DFT results

BaCaAl₄O₈ [Pm, monoclinic] was studied in HSE06 hybrid DFT, where its calculated minimum direct band gap equals 6.151 eV and its 50th-percentile optical transition energy equals 13.91 eV. Within rev-vdW-DF2, Bi₄SSeTe₄ [R3m, rhombohedral] is found to have a calculated minimum direct band gap of 0.153 eV. Within PBEsol0, NbN [I4₁md, tetragonal] is found to have a calculated minimum direct band gap of 1.797 eV. Mo₂RuTe₄ [P1̄, triclinic] was studied in B1WC, where its calculated minimum direct band gap equals 0.748 eV. Within OFR2, alpha-Zn₂V₂O₇ is found to have a calculated minimum direct band gap of 2.581 eV. Within HSE06 hybrid DFT, Bi₂GeTe₄ [I4̄m2, tetragonal] is found to have a calculated minimum direct band gap of 0.206 eV. As measured, Bi2GeTe4 (trigonal, R-3m) has a band gap of 0.19 eV. Within revTPSS, CsIn₃ [I4̄m2, tetragonal] (uniaxially strained by -1.5% along [001], zero transverse strain) (remark: doubtful: the gap is so narrow that the bands may be crossed or inverted) is found to have a calculated minimum direct band gap of 0.245 eV. Within rev-vdW-DF2, alpha-CO (at 1 GPa) is found to have a calculated minimum direct band gap of 5.506 eV. Ca₄Bi₄O₈IBr₃ [Cm, monoclinic] (-1.5% biaxial strain in (010), no Poisson relaxation) was studied in GGA-PBEsol, where its calculated minimum direct band gap equals 3.191 eV. Within HSE06 hybrid DFT, Cs₄CdAs₂ [R3̄m, rhombohedral] is found to have a calculated minimum direct band gap of 1.390 eV, a hole eff. mass (directional harmonic avg.) of 1.310 m₀, a Hill shear modulus of 5.28 GPa, an E_Hill of 13.80 GPa, an elastic stiffness c11 of 20.12 GPa and an elastic stiffness c12 of 8.10 GPa. InAl4AsSb4 [Imm2] (on the lattice of GaAl4AsSb4) was studied in HSE06 hybrid DFT, where its calculated minimum direct band gap equals 1.862 eV. Within HSE06 hybrid DFT, Mg₂ZnAs₂ [Ibam, orthorhombic] (in the Mg₂ZnSb₂ lattice) (remark: doubtful) is found to have a calculated minimum direct band gap of 0.274 eV. Within evGW0@PBEsol, AlSiTe₃ [C2/m, monoclinic] (in the InSiTe₃ lattice) is found to have a calculated minimum direct band gap of 1.885 eV. Cs₂AlGaC₄O₁₂ [P1̄, triclinic] was studied in mBJ, where its calculated minimum direct band gap equals 6.407 eV. Within HSE06+D3(BJ), C₂H₅N₃O₃ [Cc, monoclinic] is found to have a calculated minimum direct band gap of 4.825 eV. Within GGA-PBEsol, α-quartz SiO2 [P3221] is found to have a calculated minimum direct band gap of 5.939 eV. When SiO2 (P42/mnm) is measured, the optical gap is 8.75 eV (single crystal, 290 K, optical absorption threshold).